HISS gives CaTlSeCl [R3m, rhombohedral] a theoretical Eg (direct) of 3.736 eV.
HSEsol predicts that Ca2Al2S2Se3 [P-3m1] has a theoretical Eg (direct) of 2.033 eV.
DFT (LDA) gives ordered W0.75Mo0.25S2 [Pmm2, orthorhombic] a ΔHf of -1.04 eV per atom.
DFT-PBEsol gives CdRh2 [Fd-3m] an electronic DOS in a window of about ±0.2 eV centered on the Fermi energy of 1.222 states/eV per atom.
DFT-HSE06 gives ZnCd4SSe4 [Imm2, orthorhombic] (strained +4.5% in shear between [100] and [010]) a lowest optical phonon frequency at Γ (imaginary shown as negative) of 36.65 cm^-1.
DFT-r2SCAN gives Tl2HSCl [P4mm] a mass density of 6.348 g/cm³, a nearest-neighbor distance averaged over all atoms of 2.418 Å, a unit-cell edge length a of 5.693 Å, a c-axis length of 3.851 Å and a mean bond length between the Cl site and its 18 nearest neighbours of 3.787 Å.
DFT-r2SCAN predicts that zinc-blende SiGe [F-43m] (at 1.5 GPa) (remark: without LO-TO splitting) has a highest-frequency Γ mode without LO–TO splitting of 423 cm^-1. Experimentally, Si0.5Ge0.5 (diamond-type random alloy, Fd-3m) has a highest zone-centre phonon of 490 cm⁻¹ (film, 300 K, Raman scattering).
DFT-r2SCAN predicts that Zn2Cu [P4/nmm, tetragonal] (-3.6% (001) biaxial strain, out-of-plane dimension fixed) has a lowest optical phonon frequency at Γ (imaginary shown as negative) of 95.33 cm^-1.
PET-OMat-S (machine-learned potential) predicts that MgAgGaTe3 [Cm, monoclinic] (remark: without LO-TO splitting) has a highest-frequency Γ mode without LO–TO splitting of 250 cm^-1.
DFT-r2SCAN predicts that MgSnPbAs2 [Cm, monoclinic] has a cell volume per atom of 25.7 A^3/atom.
SevenNet-0 (machine-learned potential) gives CoIr3Sb4Te4 [R3, rhombohedral] a B0 of 114 GPa.
DFT-r2SCAN predicts that MoCu2 [P4/mmm, tetragonal] has an electronic DOS in a window of about ±0.2 eV centered on the Fermi energy of 0.780 states/eV per atom, a direction-averaged Drude plasma frequency of 6.704 eV, an intraband plasma frequency ωp (E ∥ ab) of 6.290 eV, a c-axis unscreened plasma energy of 7.464 eV, an orientation-averaged ρλ product of 7.730 10⁻¹⁶ Ω m² and a basal-plane resistivity scaling figure of merit (ρ0λ) of 8.963 10⁻¹⁶ Ω m².
DFT-PBEsol predicts that In7As2Sb5 [R3m] has a B0 of 45 GPa.
DFT-HSE06 gives TiNbZn2 [P4/mmm, tetragonal] (-2% [100] uniaxial strain) an electronic DOS in a window of about ±0.2 eV centered on the Fermi energy of 0.487 states/eV per atom, an average vF of 5.050 10⁵ m/s, an E_strained − E_unstrained of 2.556 meV/atom and a stress along the uniaxial loading direction (positive for tension) of -2.608 GPa.
optB88-vdW predicts that Nb2Co [Fmmm, orthorhombic] has a magnetic moment per atom of 0.05 μB per atom.
DFT-PBEsol gives Ag5Sn2 [P4/mmm, tetragonal] (remark: without LO-TO splitting) a highest-frequency Γ mode without LO–TO splitting of 160 cm^-1.